Computed values

* WMoCo (Imm2, No. 44): DFT (LDA) near-Fermi-level density of states (DOS, window half-width ≈ 0.2 eV) 1.240 states/eV per atom, Fermi-surface average of vF 2.540 10⁵ m/s
* Hf3VCo4 (P4/mmm, No. 123): DFT-PBEsol near-Fermi-level density of states (DOS, window half-width ≈ 0.2 eV) 1.094 states/eV per atom, spin polarization near EF 11.08 %, maximum atom-resolved spin moment 0.987 μ_B
* Rb2RuF6 (P-3m1, No. 164): DFT (LDA) near-Fermi-level density of states (DOS, window half-width ≈ 0.2 eV) 0.856 states/eV per atom, spin polarization near EF -100 %, maximum atom-resolved spin moment 1.500 μ_B
* Mn3CoNi4 (P4/mmm, No. 123): DFT-PBEsol near-Fermi-level density of states (DOS, window half-width ≈ 0.2 eV) 1.364 states/eV per atom, spin polarization near EF 10.76 %, maximum atom-resolved spin moment 1.742 μ_B, orbital moment of the most magnetic element 0.079 μ_B
* CuZr (Pm-3m): LDA (VWN) near-Fermi-level density of states (DOS, window half-width ≈ 0.2 eV) 1.341 states/eV per atom, Fermi-surface average of vF 3.098 10⁵ m/s
* NbRh3B (Pm-3m): DFT-PBEsol near-Fermi-level density of states (DOS, window half-width ≈ 0.2 eV) 1.287 states/eV per atom, G_Hill 68.64 GPa, isotropic Young's modulus in the Voigt–Reuss–Hill (VRH) scheme 189.2 GPa, c11 438.6 GPa, c12 168.7 GPa, c44 42.07 GPa
* Nb3Mo3Ni2 (P4mm, No. 99): DFT-PBEsol near-Fermi-level density of states (DOS, window half-width ≈ 0.2 eV) 0.944 states/eV per atom, G_Hill 74.86 GPa, isotropic Young's modulus in the Voigt–Reuss–Hill (VRH) scheme 201.6 GPa, c11 331.5 GPa, c12 133.9 GPa, c13 184.8 GPa
* ScCr4C4 (I4/m, No. 87): SCAN+rVV10 near-Fermi-level density of states (DOS, window half-width ≈ 0.2 eV) 0.733 states/eV per atom
* Ti4GaSiC2 (P-6m2, No. 187), on the lattice of Ti4CdSiC2: r2SCAN+SOC near-Fermi-level density of states (DOS, window half-width ≈ 0.2 eV) 0.384 states/eV per atom
* NiRu3Co2 (Amm2, No. 38), +1.5% biaxial strain in the (100) plane: DFT-r2SCAN near-Fermi-level density of states (DOS, window half-width ≈ 0.2 eV) 1.090 states/eV per atom, spin polarization near EF -5.13 %, maximum atom-resolved spin moment 1.864 μ_B, strain energy 7.889 meV atom⁻¹, ⟨σ∥⟩ (tension positive) 6.713 GPa
* Cu2In (I4/mmm): DFT-PBEsol near-Fermi-level density of states (DOS, window half-width ≈ 0.2 eV) 0.232 states/eV per atom, Fermi-surface average of vF 11.80 10⁵ m/s, relative energy E_rel (reference: P63/mmc structure) -34.31 meV atom⁻¹
* HfNb2Si2C5 (R3m, No. 160): DFT-HSE06 near-Fermi-level density of states (DOS, window half-width ≈ 0.2 eV) 0.262 states/eV per atom
* Nb8Rh (I4/mmm, No. 139): DFT-HSE06 near-Fermi-level density of states (DOS, window half-width ≈ 0.2 eV) 0.711 states/eV per atom
* A15 Mo3Ge (Pm-3n, No. 223), at 6 GPa: DFT (LDA) (remark: doubtful) near-Fermi-level density of states (DOS, window half-width ≈ 0.2 eV) 0.502 states/eV per atom
* Mn3Pt (Pm-3m), spins parallel: DFT-PBEsol near-Fermi-level density of states (DOS, window half-width ≈ 0.2 eV) 1.255 states/eV per atom, Fermi-surface average of vF 3.411 10⁵ m/s, spin polarization near EF 16.34 %, maximum atom-resolved spin moment 0.486 μ_B; vs expt.: Mn3Pt (Pm-3m): ordered moment 3 μB (for Mn, give or take 0.3, at 77 K, by neutron diffraction, on a powder)
* Sc4RhCo2Mg (R-3m, No. 166), on the lattice of Sc4RhCo2Zn: r2SCAN+rVV10 near-Fermi-level density of states (DOS, window half-width ≈ 0.2 eV) 0.359 states/eV per atom